First-principles data

Formula	Symmetry	System	Theory	Remark	Result	measured
BaSrCaMgSi2O8	P3m1	+3% uniaxial strain along [0001]	PBE	-	volume per atom 13.4 Å³/atom	-
rhombohedral SiC	R-3m	-	PBE	-	volume per atom 11.1 Å³/atom	SiC (R3m): volume = 10.33 Å³/atom (diffraction)
Cd2ZnTe3	P-3m1	-	PBE	-	formation energy per atom -0.23 eV per atom	-
CrNiSe2	P-3m1	+0.8% uniaxial strain along [1-100]	PBEsol	-	volume per atom 15.6 Å³/atom	-
In4TeSSe2	-	sheet	r2SCAN	doubtful	E_vac − E_VBM 6.05 eV	-
cubic LaAlO3	Pm-3m	-	WC	-	volume per atom 10.8 Å³/atom	volume = 11.08 Å³/atom (diffraction)
cubic AlRuY2O6	Fm-3m	-	PET-OMat-S (machine-learned potential)	-	lowest Γ-point phonon frequency excluding acoustic modes (imaginary reported as negative) -311.3 cm⁻¹	-
CdO	Fm-3m	-	r2SCAN+D4	-	volume per atom 13.1 Å³/atom	volume = 12.95 Å³/atom (diffraction)
orthorhombic CrVCaO4	Imma	-	PBEsol	-	net spin moment 0.14 Bohr magnetons per atom	-
tetragonal ordered InP0.5As0.5	P-4m2	under uniaxial strain of +1% in the [001] direction	GFN1-xTB (tight binding)	-	lowest Γ-point phonon frequency excluding acoustic modes (imaginary reported as negative) 34.29 cm⁻¹	-
trigonal ordered W0.25Mo0.75N	P-3m1	-	SCAN	doubtful: it includes the strain energy of another functional's geometry	formation energy per atom -0.40 eV per atom	-
1T-WTe2	P-3m1	-	LDA	-	electronic DOS in a window of about ±0.2 eV centered on the Fermi energy 0.391 states/eV per atom; mean magnitude of the group velocity on the Fermi surface 3.535 10⁵ m/s	-
cubic ScNaCs2Br6	Fm-3m	at the lattice parameters of Cs2NaScI6	rSCAN	-	calculated minimum direct band gap 3.562 eV	-
trigonal NiCoAl	P3m1	at the lattice parameters of FeCoNi	PBE	-	electronic DOS in a window of about ±0.2 eV centered on the Fermi energy 1.212 states/eV per atom; mean magnitude of the group velocity on the Fermi surface 2.267 10⁵ m/s; spin polarization near the Fermi level -60.73 %; maximum spin magnetic moment on a single atom 1.119 μ_B	-
rhombohedral Ba3AsPO8	R3m	under uniaxial strain of +4.5% in the [0001] direction	PET-OMat-S (machine-learned potential)	-	volume per atom 16.4 Å³/atom	-
tetragonal TiZrBa2O6	P4/mmm	+1.5% [001]/[110] shear strain	MACE-MPA-0 (machine-learned potential)	-	ΔE vs. the undeformed cell 0.905 meV atom⁻¹; shear component of the stress tensor 1.363 GPa	-
orthorhombic Fe4TeSO12	Cmmm	-	PET-OMat-S (machine-learned potential)	-	volume per atom 10.4 Å³/atom	-
trigonal ordered Cd0.5Zn0.5S	P3m1	-	PBEsol	-	formation energy per atom -0.69 eV per atom	-
orthorhombic Ti2N2S	Cmc21	4 GPa	HSE06	-	calculated minimum direct band gap 2.719 eV	-
monoclinic ordered Ge0.125Si0.875	Pm	under uniaxial strain of -1.2% in the [001] direction	GFN1-xTB (tight binding)	-	lowest Γ-point phonon frequency excluding acoustic modes (imaginary reported as negative) 72.81 cm⁻¹	-
BaSrHf2O6	P4/mmm	+1.6% uniaxial strain along [100]	CHGNet 0.3.0+D3(BJ) (machine-learned potential)	-	volume per atom 14.4 Å³/atom	-
tetragonal ordered Hf0.5Ti0.5N	P4/mmm	under uniaxial strain of -1.6% in the [110] direction	PET-OMat-S (machine-learned potential)	-	ΔE vs. the undeformed cell 4.272 meV atom⁻¹; σ (uniaxial, tension positive) -8.169 GPa	-
PtS2	P-3m1	-0.8% biaxial strain in the (0001) plane	LDA	-	lowest Γ-point phonon frequency excluding acoustic modes (imaginary reported as negative) 299.1 cm⁻¹	-
trigonal SnSi5	P3m1	-	PBEsol	-	lattice constant a 3.969 Å; unit cell dimension c 9.771 Å; D_calc 3.229 g cm⁻³; average distance from each atom to its closest neighbor 2.386 Å	-
tetragonal ordered Hf0.5Zr0.5O2	P-4m2	-	mBJ	-	conduction-band effective mass 1.26 mₑ	-
NbNF	Pmn21	-	SevenNet-0 (machine-learned potential)	-	B_0 129 GPa	-
cubic Co4InLiSe8	F-43m	-	LDA	-	formation energy per atom -0.35 eV per atom	-
cubic Y2Mg3Sb4	P-43m	-	r2SCAN	-	conduction-band effective mass 0.42 mₑ	-
CoCuAl	Pm	at 2.5 GPa	PBE	-	volume per atom 12.2 Å³/atom	-
trigonal V2NbTa3N6	P321	+1.6% (0001) biaxial strain, out-of-plane dimension fixed	PBE	-	calculated electronic band gap 0.00 eV	-
hexagonal IrCo3	P-6m2	-	PBEsol	-	D_calc 13.13 g cm⁻³; average distance from each atom to its closest neighbor 2.475 Å; lattice constant a 2.582 Å; unit cell dimension c 8.081 Å; ⟨d⟩ from the Ir site to its 12 NNs 2.583 Å	-
monoclinic Al2GaInN4	Pm	-	r2SCAN	-	reciprocal of the direction-averaged inverse hole effective mass 0.614 mₑ	-